formula & space group & method & result & lab value \\
\hline
Mn$_3$RhSe$_6$ & R3 & DFT (r2SCAN) & magnetisation 0.68 T; spin polarisation at Fermi level 100 % & - \\
MnNi4In & F-43m & DFT (r2SCAN) & magnetisation 0.87 T; spin polarisation at Fermi level -28 % & - \\
FePt$_2$ & Immm & DFT (r2SCAN) & magnetisation 1.04 T; spin polarisation at Fermi level -22 % & - \\
Sc$_2$Co$_5$NiB$_2$ & P4/mbm & DFT (r2SCAN) & magnetisation 0.31 T; spin polarisation at Fermi level -44 % & - \\
Rb2Zn3RuF12 & R-3m & DFT (r2SCAN) & magnetisation 0.082 T & - \\
Ca$_8$Al$_2$Ge & Immm & DFT (r2SCAN) & magnetisation 0.052 T; spin polarisation at Fermi level 28 % & - \\
CrNb$_3$S$_6$ & P6$_3$22 & DFT (r2SCAN) & magnetisation 0.20 T; spin polarisation at Fermi level 88 % & saturation moment per atom 0.268 μB (sqrt3 x sqrt3 Cr-intercalated 2H-NbS2, single crystal, 2 K, M(H) magnetometry) \\
YSc$_4$Si$_4$ & P2$_1$2$_1$2$_1$ & DFT (r2SCAN) & magnetisation 0.082 T; spin polarisation at Fermi level 29 % & - \\
Zr$_2$FeZn$_3$ & R$\bar{3}$m & DFT (r2SCAN) & magnetisation 0.065 T; spin polarisation at Fermi level -27 % & - \\
KTl2NpF8 & I-4m2 & DFT (r2SCAN) & magnetisation 0.11 T & - \\
SrNp$_2$S$_5$ & P2$_1$/c & DFT (r2SCAN) & magnetisation 0.38 T & - \\
CoPt$_2$O$_6$ & P$\bar{3}$1m & r2SCAN+U & magnetisation 0.60 T; spin polarisation at Fermi level -89 % & - \\
KCeSiS$_4$ & P2$_1$ & r2SCAN+rVV10 & magnetisation 0.066 T & - \\
Y4CoBi & C2/c & DFT (r2SCAN) & magnetisation 0.001 T; spin polarisation at Fermi level 86 % & - \\
Ba$_3$AlO & Pm$\bar{3}$m & r2SCAN+rVV10 & magnetisation 0.054 T; spin polarisation at Fermi level -39 % & - \\
Sc3MnCo8 & R3m & DFT (r2SCAN) & magnetisation 1.04 T; spin polarisation at Fermi level -68 % & - \\
Ni$_9$InSi$_2$ & P4/mmm & DFT (r2SCAN) & magnetisation 0.11 T; spin polarisation at Fermi level -68 % & - \\
V$_4$CrCo & P4/mmm & DFT (r2SCAN) & magnetisation 0.11 T; spin polarisation at Fermi level 17 % & - \\
TaNi4Rh & F-43m & DFT (r2SCAN) & magnetisation 0.27 T; spin polarisation at Fermi level -23 % & - \\
Fe6CoPt & R-3m & DFT (r2SCAN) & magnetisation 2.29 T; spin polarisation at Fermi level -31 % & - \\
CuMnOsO$_6$ & P$\bar{3}$1c & r2SCAN+U & magnetisation 0.51 T; spin polarisation at Fermi level 100 % & - \\
La5CoRe3O16 & P-1 & r2SCAN+U & magnetisation 0.036 T & saturation moment per atom 0.052 μB (powder, in a saturating field, 2 K, SQUID magnetization at 5 T) \\
Cr$_2$FeIr & Pmmm & DFT (r2SCAN) & magnetisation 0.69 T; spin polarisation at Fermi level 9 % & - \\
monostrontium ruthenate & C2/c & DFT (r2SCAN) & magnetisation 0.059 T; spin polarisation at Fermi level -68 % & SrRuO3 (orthorhombic, Pnma): saturation magnetisation 0.25 T (0 K) \\
Y$_2$Fe$_4$RhB$_4$ & Fmmm & DFT (r2SCAN) & magnetisation 0.018 T; spin polarisation at Fermi level 6 % & - \\
MoCr$_5$ & Cmmm & DFT (r2SCAN) & magnetisation 0.016 T; spin polarisation at Fermi level -1 % & - \\
MnFeP2 & Pmn21 & DFT (r2SCAN) & magnetisation 0.25 T; spin polarisation at Fermi level -88 % & - \\
Eu$_2$H$_2$BrCl & P4mm & DFT (r2SCAN) & magnetisation 1.37 T & - \\
Ba6AgN2 & No. 12 & r2SCAN+rVV10 & magnetisation 0.009 T; spin polarisation at Fermi level -33 % & - \\
Ca$_2$LaCo$_4$Ga$_2$ & C2/m & DFT (r2SCAN) & magnetisation 0.32 T; spin polarisation at Fermi level 9 % & - \\
Hf5MnSb2 & I4/mcm & DFT (r2SCAN) & magnetisation 0.13 T; spin polarisation at Fermi level 29 % & - \\
NaGd(SeO4)2 & P-1 & DFT (r2SCAN) & magnetisation 0.50 T & - \\